Calculated properties

Q: What does LMBJ give for rhombohedral Mg3Zn4S5Se2 (#160)?
A: The calculated band gap Eg is 3.4 eV.

Task: estimate the BLYP result for tetragonal Ti2PtSi2 (#127).
Answer: calculated band gap Eg 0.0 eV

Q: What does DFT-r2SCAN give for rhombohedral B5P3AsSb (#160)?
A: The calculated band gap Eg is 0.4 eV.

Task: estimate the DFT-r2SCAN result for Ca2La4Sn2PN (I4/mmm).
Answer: calculated band gap Eg 0.0 eV

Task: estimate the vdW-DF-C09 result for cubic MgTiNi4 (#216) (same cell size and shape as MgHfNi4).
Answer: calculated band gap Eg 0.0 eV

Task: estimate the PBEsol+D3(BJ) result for BeCd3Se4 (I-42m) (on the lattice of BeZn3Se4).
Answer: calculated band gap Eg 1.6 eV

Task: estimate the vdW-DF-cx result for tetragonal KCuO (#139) (+3% biaxial strain parallel to (001)).
Answer: calculated band gap Eg 1.1 eV

Q: What does TASK give for Ti2PtS3Se3 (P3m1)?
A: The calculated band gap Eg is 0.2 eV.

Task: estimate the HSEsol result for β-HgS (F-43m) (-0.5% uniaxial strain along [001]).
Answer: calculated band gap Eg 0.3 eV
Experimentally, HgS (F-43m) has an optical gap of 0.54 eV (film, absorption edge from transmission and reflection).

Q: What does r2SCAN0 give for rhombohedral scandium trichloride (#148)?
A: The calculated band gap Eg is 6.3 eV.

Q: What does GLLB-SC give for monoclinic GaCl2I (#12)?
A: The calculated band gap Eg is 4.8 eV.

Q: What does mTASK give for trigonal In3AlAs2Bi2 (#156) (same cell size and shape as In3AlAs2Sb2)?
A: The calculated band gap Eg is 0.0 eV.

Task: estimate the PBEsol+DMFT result for tetragonal ScCoC2 (#129).
Answer: calculated band gap Eg 0.0 eV

Task: estimate the DFT-r2SCAN result for tetragonal Nb2MoPt (#123).
Answer: calculated band gap Eg 0.0 eV

Task: estimate the TASK result for tetragonal AgAlGeO4 (#82).
Answer: calculated band gap Eg 3.2 eV

Q: What does AM05+SOC give for monoclinic MgCuF4 (#14)?
A: The calculated band gap Eg is 0.4 eV.

Task: estimate the evGW@r2SCAN result for monoclinic Sn2PtS4Se2 (#12) ((100) biaxial strain, ε∥ = +1%, ε⊥ = 0).
Answer: calculated band gap Eg 1.5 eV

Q: What does DD-RSH-CAM give for tetragonal AlBN2 (#115) (-1.5% uniaxial deformation along [100])?
A: The calculated band gap Eg is 4.7 eV.

Q: What does evGW0@PBEsol give for zinc-blende BP (F-43m) (-3.6% biaxial strain in the (111) plane)?
A: The calculated band gap Eg is 1.6 eV.
Experiment gives unstrained BP (adamantine, F-43m) a band gap of 2.0 eV (300 K).

Task: estimate the DFT-r2SCAN result for orthorhombic LiSc2In (#63).
Answer: calculated band gap Eg 0.0 eV

Task: estimate the HSE06+D3(BJ) result for monoclinic In2Sb2TeSe5 (#6).
Answer: calculated band gap Eg 0.6 eV

Q: What does PBE0 give for orthorhombic HgMg3S2Se2 (#25)?
A: The calculated band gap Eg is 2.9 eV.

Task: estimate the DFT-r2SCAN result for KNa2TlBr2Cl2 (P2/m).
Answer: calculated band gap Eg 4.0 eV

Task: estimate the optB88-vdW result for tetragonal Al2S2Se (#109).
Answer: calculated band gap Eg 2.8 eV

Q: What does DD-r2SCANH give for triclinic Zn2Hg2SeS3 (#1) (same cell size and shape as Zn2Cd2SeS3)?
A: The calculated band gap Eg is 1.5 eV.

Q: What does r2SCANh give for orthorhombic Ga2S2Se (#44)?
A: The calculated band gap Eg is 1.7 eV.

Q: What does M06-HF give for MgZn3S4 (P-43m) (-3% biaxial strain in the (001) plane)?
A: The calculated band gap Eg is 8.5 eV.
As measured, Zn0.75Mg0.25S (alloy, P63mc) has a band gap of 3.95 eV (film, 300 K, optical transmission).

Q: What does HSE06+D3(BJ) give for orthorhombic gallium monobromide (#63)?
A: The calculated band gap Eg is 1.3 eV.

Q: What does DFT-HSE06 give for hexagonal Al2InP3 (#182) (-1.2% biaxial strain parallel to (10-10))?
A: The calculated band gap Eg is 0.0 eV.

Q: What does rVV10 give for InAlPAs (Pmm2) (+2% biaxial strain in the (001) plane)?
A: The calculated band gap Eg is 0.6 eV.

Q: What does DFT-r2SCAN give for orthorhombic K2ScRuO6 (#38) (same cell size and shape as K2TiRuO6)?
A: The calculated band gap Eg is 0.0 eV.

Task: estimate the DFT-PBEsol result for In3P2Sb (Imm2) (on the lattice of In3P2As).
Answer: calculated band gap Eg 0.2 eV